Calculated properties

Within PBE+D3(BJ), FSbTa (space group P3m1) is found to have a density of states within about 0.2 eV of the Fermi level of 0.369 states/eV per atom and a mean Fermi velocity of 5.914 10⁵ m/s.
LiNaOS (space group P3m1) was studied in DFT-PBE, where its volume equals 17 Å³ per atom.
CSi7 (space group C2/m) ((001) plane strained biaxially by +0.75%) was studied in MACE-MPA-0 (machine-learned potential), where its volume equals 18 Å³ per atom.
trinickel tetrasulfide (Ni3S4) (space group Fd-3m) was studied in DFT-PBEsol, where its volume equals 14 Å³ per atom. Experiment gives Ni3S4 (Fd-3m) a volume of 16.05 Å³/atom (diffraction).
TaNbSSe3 (space group P3m1) (+3% biaxial strain in the (0001) plane) was studied in PBE+D3(BJ), where its energy relative to the unstrained cell equals 22.71 meV/atom and its mean in-plane stress, positive in tension equals 5.903 GPa.
Within DFT-PBE, GeSiTa2 (space group Pmm2) (+0.5% uniaxial strain parallel to [010]) is found to have a calculated band gap of 0.0 eV.
Within DFT-PBEsol, SnGe3O8 (space group R-3) (remark: doubtful) is found to have a hole mass (harmonic mean over directions) of 2.683 m_e.
Within DFT-PBEsol, Al3PSb2 (space group P3m1) is found to have a bulk modulus of 61 GPa.